Simulation summary

According to PBEsol, ZrTeO₅ (Pmn2₁, #31) (keeping the ZrWO₅ lattice) has an average distance from each atom to its closest neighbor of 1.921 Å and a ⟨dNN⟩ (Te site, 6-fold coordination) of 1.938 Å. According to PET-OMat-S (machine-learned potential), In₃GaN₄ (P3m1, #156) (under biaxial strain of -1% in the (0001) plane) has an atomic volume of 14.8 Å³/atom. At the PBEsol level, Pb₂SnHfO₆ (R3m, #160) shows a calculated density of 9.610 g/cm3, an average distance from each atom to its closest neighbor of 2.118 Å, a cell length a of 5.795 Å and a cell length c of 14.39 Å. At the MACE-MPA-0+D3(BJ) (machine-learned potential) level, SnHfSi2O8 (P3m1) shows a wavenumber of the lowest-lying optical phonon at the Brillouin zone centre (negative if imaginary) of -213.0 cm^-1. According to r2SCAN, Gd₂CoTiO₆ (Fm-3m, #225) (remark: doubtful: it includes the strain energy of another functional's geometry) has a heat of formation of -2.90 eV atom⁻¹. At the r2SCAN level, GeSnSTe (P4/mmm, #123) shows an atomic volume of 26.3 Å³/atom. At the r2SCAN level, TaGaSi (P3₂12, #153) shows a density of states within about 0.2 eV of the Fermi energy of 0.353 states/eV per atom. According to EAM (force field), TaWCo₄ (F-43m, #216) has an atomic volume of 12.9 Å³/atom. At the SevenNet-l3i5 (machine-learned potential) level, Re₃Mn₃In₂C₂ (P4mm, #99) (under biaxial strain of -0.5% in the (110) plane) (remark: not the ground state) shows an atomic volume of 13.5 Å³/atom. At the GW (G0W0 from PBE) level, beta-quartz silica shows a calculated bandgap of 8.71 eV. As measured, SiO2 (hexagonal, P3121) has a band gap of 8.9 eV (direct). At the PBEsol level, FeCoNi (Imm2, #44) (+1% [010] uniaxial strain, lateral dimensions fixed) shows a net magnetic moment μ of 1.59 μ_B/atom. In experiments on unstrained Fe0.333Co0.333Ni0.333 (alloy, Fm-3m), the saturation moment per atom is 1.702 μB (5 K, SQUID magnetometry). According to HSE03, SiSe₂ (silicon diselenide) (Ibam, #72) (-2.4% uniaxial strain parallel to [001]) has a calculated minimum direct band gap of 2.470 eV. At the PBE+D3(BJ) level, Cd₂SnZnO₄ (Amm2, #38) (pressure: 4 GPa) shows an atomic volume of 13.3 Å³/atom. At the PBE level, LiAlSn2O6 (R3) (+1.2% biaxial strain in the (0001) plane) shows a calculated minimum direct band gap of 2.604 eV. At the optB88-vdW level, As₄S₃Te₃ (C2/m, #12) shows a heat of formation of -0.08 eV atom⁻¹. According to PBEsol, RuOS (Pmn2₁, #31) (under biaxial strain of +1.6% in the (001) plane) has an atomic volume of 12.1 Å³/atom. At the PBE level, Mo3CoB3 (Cmcm) shows a calculated Eg sampled on the k-grid (possibly larger than the full-zone gap, set to 0 when less than 0.1 eV) of 0.00 eV. According to HSE06, BaAl₂ZrO₆ (P4/mmm, #123) has a calculated minimum direct band gap of 3.490 eV. According to PBE, GaYN₂ (P3m1, #156) has a calculated bandgap of 0.85 eV. According to PBE, NbN (Fm-3m) (at 4 GPa) has an atomic volume of 10.6 Å³/atom. Measurements on NbN (Fm-3m) at ambient pressure find a volume of 10.50 Å³/atom (diffraction). At the MACE-MPA-0 (machine-learned potential) level, LuAlTa₂O₈ (P2, #3) shows a wavenumber of the lowest-lying optical phonon at the Brillouin zone centre (negative if imaginary) of 84.63 cm^-1. According to vdW-DF-C09, TiWSi₄ (Amm2, #38) (+2% uniaxial strain parallel to [100]) has a density of states within about 0.2 eV of the Fermi energy of 0.506 states/eV per atom. According to B3LYP, CdCl2-type CoCl2 (R-3m) (+1.6% uniaxial strain along [11-20]) has a calculated bandgap of 3.95 eV. In the lab, unstrained CoCl2 (R-3m) shows an optical gap of 3.35 eV (single crystal, charge-transfer absorption edge). According to LDA, TaVF (Cm) has a cell length a of 4.373 Å, a unit-cell edge length b of 3.059 Å, a cell length c of 5.823 Å, a calculated density of 10.76 g/cm3, an average distance from each atom to its closest neighbor of 2.113 Å and a ∠(a, c) of the conventional cell of 96.17 degrees.